First-principles data

crystal; symmetry; method; remark; result; experimental value
Zr2LaNaO6; Pmc2_1, orthorhombic; HSE; -; theoretical minimum vertical gap between the valence and conduction bands 5.84 eV; -
rutile-type ZrO2; P42/mnm; HSE; -; theoretical minimum vertical gap between the valence and conduction bands 5.23 eV; ZrO2 (monoclinic, P21/c): smallest direct gap 5.3 eV (electron energy loss spectroscopy)
ScSBr; R3m, rhombohedral; HSE06+D3; -; "theoretical minimum vertical gap between the valence and conduction bands 4.00 eV; theoretical band gap with SOC 3.35 eV; density ρ 3.62 g cm⁻³; signed distance to the hull of all other phases (positive above) 64 meV/atom"; -
TiMn8Sr5Ba4O27; R-3m, rhombohedral; HSE; -; theoretical minimum vertical gap between the valence and conduction bands 3.70 eV; -
Sn2MoBa12SbP12; P1, triclinic; HSE; -; theoretical minimum vertical gap between the valence and conduction bands 0.64 eV; -
ZnLi4TeO6; C2/c, monoclinic; HSE; -; "theoretical minimum vertical gap between the valence and conduction bands 5.01 eV; density ρ 4.70 g cm⁻³; signed distance to the hull of all other phases (positive above) -6 meV/atom"; -
Sm4(HO2)(SeO4)4(OH)3·4H2O; P1, triclinic; HSE; 4f levels left out; "theoretical minimum vertical gap between the valence and conduction bands 4.65 eV; theoretical band gap with SOC 4.57 eV"; -
MgCdPtO4; Cc; HSE; -; "theoretical minimum vertical gap between the valence and conduction bands 3.06 eV; theoretical band gap with SOC 2.97 eV"; -
Pb4O7; P-1, triclinic; HSE; -; "theoretical minimum vertical gap between the valence and conduction bands 2.14 eV; density ρ 7.91 g cm⁻³"; -
CaCd2BeTe4; I-4; HSE; -; theoretical minimum vertical gap between the valence and conduction bands 2.37 eV; -
Mn2Sr3O8; R-3m, rhombohedral; HSE; -; "theoretical minimum vertical gap between the valence and conduction bands 3.64 eV; theoretical band gap with SOC 3.64 eV"; -
Cd(NH3)F2·H2O; Cm, monoclinic; HSE; -; theoretical minimum vertical gap between the valence and conduction bands 6.01 eV; -
sodium orthoantimonate (Na3SbO4); P2/c, monoclinic; HSE; -; "theoretical minimum vertical gap between the valence and conduction bands 4.22 eV; theoretical band gap with SOC 4.22 eV"; -
wurtzite MgTe; P63mc; HSE; -; "theoretical minimum vertical gap between the valence and conduction bands 3.38 eV; theoretical band gap with SOC 3.09 eV"; band gap 3.49 eV (β, wurtzite, direct)
Zr3Ca4BaRb6O14; C2, monoclinic; HSEsol; -; "theoretical minimum vertical gap between the valence and conduction bands 4.67 eV; density ρ 4.94 g cm⁻³; signed distance to the hull of all other phases (positive above) 42 meV/atom"; -
Hg3CaO2; C2/m, monoclinic; HSE; -; theoretical minimum vertical gap between the valence and conduction bands 1.63 eV; -
Ga2BiLaO6; Cmc2_1, orthorhombic; HSE; -; theoretical minimum vertical gap between the valence and conduction bands 4.76 eV; -
trirutile WCr2O6; -; HSE; -; theoretical minimum vertical gap between the valence and conduction bands 3.08 eV; -
Y3TlO6; R-3, rhombohedral; HSE; -; "theoretical minimum vertical gap between the valence and conduction bands 3.77 eV; theoretical band gap with SOC 3.66 eV"; -
SrSnF4; P4/nmm; HSE; -; theoretical minimum vertical gap between the valence and conduction bands 4.54 eV; -
rutile magnesium fluoride; P4_2/mnm, tetragonal; HSE; -; theoretical minimum vertical gap between the valence and conduction bands 9.54 eV; band gap 12.2 eV
Cs8Pb7SnO12; P1; HSE; -; "theoretical minimum vertical gap between the valence and conduction bands 2.96 eV; theoretical band gap with SOC 2.91 eV; density ρ 4.84 g cm⁻³; signed distance to the hull of all other phases (positive above) 43 meV/atom"; -
Ga2InN3; Cmc2_1, orthorhombic; HSE; -; "theoretical minimum vertical gap between the valence and conduction bands 1.99 eV; density ρ 6.49 g cm⁻³"; -
α-sodium aluminate; -; HSE; -; theoretical minimum vertical gap between the valence and conduction bands 6.86 eV; -